{"formula": "Ge3Si2C", "sg": "I-4m2", "case": "+1% biaxial strain in the (001) plane", "xc": "hybrid DFT (HSE06)", "remark": "doubtful", "theoretical smallest direct gap [eV]": 0.223}
{"formula": "Cs4SeS5", "sg": "Cm", "xc": "hybrid DFT (HSE06)", "theoretical smallest direct gap [eV]": 2.305}
{"formula": "cesium lithium zinc sulfide CsLiZnS2", "sg": "I-4m2", "xc": "HISS+SOC", "theoretical smallest direct gap [eV]": 4.231}
{"formula": "scandium gallium aluminum nitride ScGaAl2N4", "sg": "Pmm2", "case": "(001) biaxial strain, ε = +3%", "xc": "DFT (LDA)", "theoretical smallest direct gap [eV]": 2.723}
{"formula": "cesium thallium yttrium selenide CsTlY2Se4", "sg": "P-6m2", "xc": "DFT (LDA)", "theoretical smallest direct gap [eV]": 2.044}
{"formula": "zinc-blende CdS", "sg": "F-43m", "case": "+2% uniaxial strain along [110]", "xc": "SOGGA11-X", "theoretical smallest direct gap [eV]": 3.807, "measured": "unstrained CdS (sphalerite, F-43m): band gap 2.42 eV (298 K)"}
{"formula": "HgAlSBr", "sg": "Cm", "case": "on the lattice of HgAlSeBr", "xc": "hybrid DFT (HSE06)", "theoretical smallest direct gap [eV]": 2.988}
{"formula": "CuAlGaS3Br", "sg": "Cm", "case": "[001]–[010] shear strain: +4.5%", "xc": "TASK", "theoretical smallest direct gap [eV]": 1.994}
{"formula": "Cs2Sn2Cl5I", "sg": "Amm2", "case": "(001) biaxial strain, ε = -1%", "xc": "M06-2X", "theoretical smallest direct gap [eV]": 4.082}
{"formula": "rubidium lithium tungsten oxide RbLiWO4", "sg": "I-4", "case": "-3.6% axial strain in the [001] direction", "xc": "hybrid DFT (HSE06)", "theoretical smallest direct gap [eV]": 6.486}
{"formula": "ordered Ge0.25Si0.75", "sg": "P2/m", "case": "-1.5% (010) biaxial strain, out-of-plane dimension fixed", "xc": "DFT (PBEsol)", "remark": "doubtful: the gap is so narrow that the bands may be crossed or inverted", "theoretical smallest direct gap [eV]": 0.219}
{"formula": "orthorhombic MgSiN2", "sg": "Pna21", "case": "-1.2% uniaxial strain along [100]", "xc": "hybrid DFT (HSE06)", "theoretical smallest direct gap [eV]": 6.037, "measured": "MgSiN2 (Pna21): smallest direct gap 6.35 eV (film, optical transmittance)"}
{"formula": "silver thallium telluride AgTlTe", "sg": "Cmcm", "xc": "hybrid DFT (HSE06)", "remark": "doubtful", "theoretical smallest direct gap [eV]": 1.044}
{"formula": "PbZn4Se2Te3", "sg": "R3m", "case": "in the CdZn4Se2Te3 lattice", "xc": "RS-DDH+SOC", "theoretical smallest direct gap [eV]": 1.446}
{"formula": "KBC", "sg": "P-6m2", "xc": "DFT (r2SCAN)", "theoretical smallest direct gap [eV]": 1.247}
{"formula": "MgScNO", "sg": "P4/mmm", "case": "+2.4% axial strain in the [001] direction", "xc": "hybrid DFT (HSE06)", "theoretical smallest direct gap [eV]": 1.964}
{"formula": "lanthanum yttrium oxide", "sg": "P-3m1", "xc": "GW (G0W0@r2SCAN)", "theoretical smallest direct gap [eV]": 5.531}
{"formula": "Cd3Zn3SeTe5", "sg": "P3m1", "case": "P = 1 GPa", "xc": "hybrid DFT (HSE06)", "theoretical smallest direct gap [eV]": 1.197}
{"formula": "zinc tantalum vanadium oxide ZnTaVO6", "sg": "P1", "case": "(001) biaxial strain, ε = +1%", "xc": "HSE12", "theoretical smallest direct gap [eV]": 4.612}
{"formula": "PdTeO3", "sg": "P2_1/m", "case": "(001) biaxial strain, ε = -0.5%", "xc": "hybrid DFT (HSE06)", "theoretical smallest direct gap [eV]": 2.409}
{"formula": "Cd2Zn3SSe4", "sg": "R3m", "case": "(11-20) biaxial strain, ε = -3%", "xc": "r2SCAN+rVV10", "theoretical smallest direct gap [eV]": 1.325}
{"formula": "ordered Ge0.7Si0.3", "sg": "R3m", "xc": "HISS", "theoretical smallest direct gap [eV]": 1.572}
{"formula": "ordered Cd0.2Zn0.8Te", "sg": "R3m", "xc": "revPBE0+SOC", "theoretical smallest direct gap [eV]": 2.333}
{"formula": "ordered AlP0.75As0.25", "sg": "Amm2", "case": "in the Ga4P3As lattice", "xc": "hybrid DFT (HSE06)", "theoretical smallest direct gap [eV]": 2.134}
{"formula": "LiNO2", "sg": "Imm2", "xc": "DD-RSH-CAM", "theoretical smallest direct gap [eV]": 6.905}
{"formula": "rubidium gold bromide Rb2AuBr", "sg": "Fm-3m", "xc": "HSEsol", "theoretical smallest direct gap [eV]": 3.720, "directional harmonic mean hole mass ⟨1/m_h*⟩⁻¹ [m₀]": 0.897}
{"formula": "SiSSe", "sg": "Ima2", "case": "P = 8 GPa", "xc": "evGW@r2SCAN", "theoretical smallest direct gap [eV]": 3.452}
{"formula": "Li2ScTlS2Se2", "sg": "P1", "xc": "GW (G0W0@r2SCAN)", "theoretical smallest direct gap [eV]": 3.319}
{"formula": "ordered Cd0.25Hg0.75Se", "sg": "I-42m", "xc": "r2SCANh+SOC", "remark": "doubtful: the k-mesh, or the interpolation on it, may be too coarse", "theoretical smallest direct gap [eV]": 0.187}
{"formula": "Sr2ZnPBi", "sg": "P2_1/m", "xc": "hybrid DFT (HSE06)", "theoretical smallest direct gap [eV]": 0.849}
{"formula": "barium gold tin telluride BaAu2SnTe4", "sg": "I222", "xc": "hybrid DFT (HSE06)", "theoretical smallest direct gap [eV]": 0.905, "directional harmonic mean hole mass ⟨1/m_h*⟩⁻¹ [m₀]": 0.520}
{"formula": "R-niobium pentoxide", "xc": "DD-r2SCANH", "theoretical smallest direct gap [eV]": 5.138, "measured": "Nb2O5 (orthorhombic, Pbam): band gap 3.5 eV"}